HSE run on dilithium tungstate (Li₂WO₄) [#42] finished: calculated band gap = 3.68 eV [experimental value: Li2WO4 (R-3): optical gap = 3.5 eV (indirect-transition Tauc fit, Kubelka-Munk Tauc plot)]
HSEsol run on Ba₃Sn₂O₇ [#139] finished: calculated band gap = 3.80 eV
HSEsol run on plumbous bromide (PbBr₂) [#11] finished: calculated band gap = 3.53 eV [experimental value: PbBr2 (Pnma): band gap = 4.1 eV (8 K, two-photon excitation spectroscopy)]
r²SCAN run on Ca6NiGaSn [Immm] finished: calculated band gap = 0.00 eV
r2SCAN+D4 run on SiH₂IF [#11] finished: calculated band gap = 4.41 eV
r2SCANh run on LiSrN [P42/mmc] finished: calculated band gap = 1.18 eV
r²SCAN run on AgCoCrS₃ [#156] finished: calculated band gap = 0.61 eV
r2SCAN+rVV10 run on Rb₂MgPdF₆ [#139] finished: calculated band gap = 1.55 eV
GW (G₀W₀@r2SCAN) run on KBaAsO₄ [#62] finished: calculated band gap = 7.22 eV
r²SCAN run on CaBe₂Sb₂ [#164] finished: calculated band gap = 0.52 eV
r²SCAN run on LiBeSb [#186] finished: calculated band gap = 1.12 eV
HSE run on Li₂MgSiSe₄ [#82] finished: calculated band gap = 3.89 eV
HSE run on ZnAl₃ZrN₅ [#160] finished: calculated band gap = 3.19 eV
r2SCAN+U+rVV10 run on BeCrF₄ [#15] finished: calculated band gap = 3.47 eV
r²SCAN run on Pd₃PbBiS₂ [#166] finished: calculated band gap = 0.00 eV
HSE run on SrYb₂(PO₄)₂ [#166] finished: calculated band gap = 3.43 eV